First-principles data

Formula & Space group & System & Method & Remark & net magnetization [μ_B/atom] & experiment \\
\hline
Fe & Fm-3m & - & WC & doubtful & 0.59 & Fe (cubic): saturation moment per atom = 2.22 μB (low temperature) \\
CoNi$_{3}$O$_{4}$ & Cmmm, No. 65 & +2% [001] uniaxial strain & HSEsol & - & 1.12 & - \\
L21 Ni$_{2}$MnIn & - & ε$_{biax}$ = -0.8% in the (001) plane & PBE & - & 1.06 & unstrained Ni2MnIn (Fm-3m): saturation moment per atom = 1.085 μB (low-temperature magnetization) \\
chromium mononitride & I4/mmm, No. 139 & ε$_{biax}$ = +2.4% in the (100) plane & PBEsol & - & 0.00 & - \\
KFeV$_{2}$O$_{6}$ & P4mm, No. 99 & - & PBE+U & - & 0.00 & - \\
CrFeB2 & Pmc21 & - & RPBE & - & 0.60 & - \\
CoPtNi & P3m1, No. 156 & - & PBE & - & 0.92 & - \\
MnFeGe$_{2}$ & P2$_{1}$, No. 4 & uniaxial ε_[100] = +1.6%, ε$_{⊥}$ = 0 & r2SCAN & - & 1.11 & - \\
FeCuIr$_{4}$Se$_{8}$ & F$\bar{4}$3m, No. 216 & - & PBE & not the ground state & 0.29 & - \\
rhombohedral chromium(III) bromide & - & ε$_{biax}$ = -0.5% in the (0001) plane & vdW-DF-C09 & - & 0.75 & unstrained CrBr3 (rhombohedral layered, R-3): saturation moment per atom = 0.769 μB (single crystal, 2 K, SQUID magnetometry) \\
Co$_{4}$Ni$_{3}$Cu & Pmmm, No. 47 & +1.5% [010] uniaxial strain & LDA & - & 1.04 & - \\
EuRu2GaAs & I4mm & - & PBE & - & 1.37 & - \\
FePt$_{2}$Ni & Pmmm, No. 47 & -1.2% [001] uniaxial strain & PBE & - & 1.05 & - \\
HfTi2VO8 & Pmmm & -1% uniaxial strain along [001] & PBEsol & - & 0.08 & - \\
MgMnTe$_{2}$ & P$\bar{4}$m2, No. 115 & +2.4% [001] uniaxial strain & LDA & - & 0.00 & - \\
La$_{2}$MnVO$_{6}$ & Fm$\bar{3}$m, No. 225 & - & PBEsol & not the ground state; doubtful & 0.21 & - \\
PVO$_{4}$ & Cmmm, No. 65 & ε$_{biax}$ = +2.4% in the (001) plane & PBEsol & - & 0.00 & - \\
LaBi2FeO6 & R3 & at 20 GPa & LDA & - & 0.50 & - \\
GdFe$_{2}$CoGe$_{2}$ & P6/mmm, No. 191 & - & PBE+U & - & 0.83 & - \\
SrCaFe$_{2}$O$_{6}$ & P4/mmm, No. 123 & - & LAK & - & 0.79 & - \\
C14 Laves phase TiFe$_{2}$ & P6$_{3}$/mmc, No. 194 & - & r2SCAN & doubtful & 1.01 & - \\
FeMnPtNi & Pmmm, No. 47 & - & revPBE & not the ground state & 1.44 & - \\
cubic tricobalt tetraoxide & - & -2.25% equibiaxial strain in (111), other strain components zero & PBEsol & not the ground state & 0.43 & - \\
La2Co2AlAs & P4mm & +1.5% biaxial strain in the (001) plane & LAK & - & 0.34 & - \\